Within r2SCAN+rVV10, I2 N1 Sr1 Y1 in No. 12 is found to have a theoretical VBM–CBM gap of 2.6 eV.

Within DFT-r2SCAN, Ge1 Li4 Se4 in No. 42 is found to have a theoretical VBM–CBM gap of 2.1 eV.

Au2 Cs4 O1 in No. 12 was studied in DFT-HSE06, where its theoretical VBM–CBM gap equals 1.7 eV.

Bi1 Br1 Cd1 O2 in No. 11 was studied in DFT-HSE06, where its theoretical VBM–CBM gap equals 3.6 eV. When Bi1 Br1 Cd1 O2 (alloy, I4/mmm) is measured, the band gap is 2.76 eV (nanostructure, diffuse reflectance).

Pt1 Si1 V1 in No. 62 was studied in DFT-r2SCAN, where its theoretical VBM–CBM gap equals 0.1 eV.

AgYTe2 in P3m1 was studied in DFT-HSE06, where its theoretical VBM–CBM gap equals 1.8 eV.

RbSbB2O6 in Pmn21 was studied in DFT-HSE06, where its theoretical VBM–CBM gap equals 4.8 eV.

Within an optimally tuned hybrid with spin-orbit coupling, Cs3(N3)Te in Cm is found to have a theoretical VBM–CBM gap of 3.8 eV.

Within DFT-PBE, As1 Rh2 in No. 62 is found to have a theoretical VBM–CBM gap of 0.0 eV.

Au1 F4 K1 in No. 140 was studied in DFT-HSE06, where its theoretical VBM–CBM gap equals 4.6 eV.

wurtzite-derived Zn3MoN4 was studied in DFT-HSE06, where its theoretical VBM–CBM gap equals 3.3 eV.

Au2 Hg1 Se4 Si1 in No. 23 was studied in r2SCAN+rVV10, where its theoretical VBM–CBM gap equals 0.9 eV.

Within DFT-r2SCAN, TaN in P-62m is found to have a theoretical VBM–CBM gap of 0.0 eV. In the lab, TaN (P-62m) shows a band gap of 0 eV (ε, hexagonal, a metal, no gap).

Within DFT-HSE06, F1 Lu1 Mg1 O2 in No. 194 is found to have a theoretical VBM–CBM gap of 5.2 eV.

Within DFT-HSE06, ordered LaI2.25Br0.75 in No. 25 is found to have a theoretical VBM–CBM gap of 2.9 eV.

B1 K1 O4 Pb1 in No. 62 was studied in DD-r2SCANH with spin-orbit coupling, where its theoretical VBM–CBM gap equals 3.9 eV.

Within DFT-HSE06, LiLuGe2O6 in P312 is found to have a theoretical VBM–CBM gap of 6.2 eV.

Within DFT-HSE06, Al1 Be2 Cu1 Se4 in No. 121 is found to have a theoretical VBM–CBM gap of 3.0 eV.

Within DFT-HSE06, AgIn3Te5 in P1 is found to have a theoretical VBM–CBM gap of 1.3 eV. Experimentally, AgIn3Te5 (sphalerite, F-43m) has a band gap of 1.1 eV.

Within DFT-r2SCAN, HfOsBe in P-62m is found to have a theoretical VBM–CBM gap of 0.0 eV.

Nb1 Sn2 in No. 70 was studied in DFT-r2SCAN, where its theoretical VBM–CBM gap equals 0.0 eV. Experiment gives Nb1 Sn2 (Fddd) a band gap of 0 eV (a metal, no gap).

Within PBE0, Al1 F6 Li3 in No. 146 is found to have a theoretical VBM–CBM gap of 11.6 eV.

Li3Sc(BO3)2 in P21/c was studied in r2SCAN+rVV10, where its theoretical VBM–CBM gap equals 5.3 eV.

Within r2SCAN+rVV10, Au1 Ba1 F1 Te1 in No. 187 is found to have a theoretical VBM–CBM gap of 0.0 eV.